Computed values

PBEsol predicts that the (010) surface of VHf2NbC4 in C2/m (4.7 Å film) has an E_vac − EF of 3.9 eV.
PBEsol predicts that LiEuO2 (100) in #62 (t_film = 11.3 Å) has an E_vac − EF of 4.3 eV.
PBEsol gives PuIn (110) in #123 (t_film = 6.6 Å) an E_vac − EF of 3.6 eV.
mBEEF gives Ni6In2C (111) in #225 (t_film = 17.3 Å) an E_vac − EF of 4.9 eV.
HSE06 gives the (11-20) surface of Hf3N in P6322 (11.0 Å film) an E_vac − EF of 3.4 eV.
HLE17 predicts that the (001) surface plane of platinum disulfide (PtS2) in #227 (t_film = 5.0 Å) has an E_vac − EF of 7.0 eV.
PBEsol predicts that a slab cut parallel to the (010) plane of IrNiO4 (approximately 12 Å in thickness, {110}-oriented with respect to the parent tetragonal axes) has an E_vac − EF of 6.8 eV.
HSE06 predicts that ZrTi4Ir (100) in #12 (t_film = 16.1 Å) has an E_vac − EF of 3.5 eV.
PBEsol predicts that NaAlSi (100) in #129 (t_film = 12.3 Å) has an E_vac − EF of 3.4 eV.
HISS gives the (110) surface of NiAl5 in P4/mmm (9.9 Å film) an E_vac − EF of 4.4 eV.
r2SCAN+SOC predicts that the (010) surface of SrAu2Sn2 in P21/m (6.9 Å film) has an E_vac − EF of 3.9 eV.
vdW-DF2 predicts that Pt3Sn (0001) in #194 (t_film = 6.9 Å) has an E_vac − EF of 5.2 eV.
LDA gives YScZnIn (110) in #216 (t_film = 5.0 Å) an E_vac − EF of 3.7 eV.
PBEsol gives a slab cut parallel to the (100) plane of NiAu2In (film thickness ca. 8 Å, Miller indices {110} in the underlying tetragonal lattice, Ag substitution at the outermost In positions) an E_vac − EF of 4.9 eV.
r2SCAN+rVV10 gives TiTa2Ge3Si3 (001) in #5 (t_film = 13.3 Å) an E_vac − EF of 4.3 eV.
r2SCAN predicts that a 2D sheet of titanium ditelluride (TiTe2) in #186 (4 layers thick) (remark: doubtful: the result may have an error that comes from the set-up or the analysis) has an E_vac − EF of 5.0 eV. When TiTe2 (1T-CdI2 type, P-3m1) is measured, the work function is 5.5 eV ((001) face, very-low-energy electron diffraction).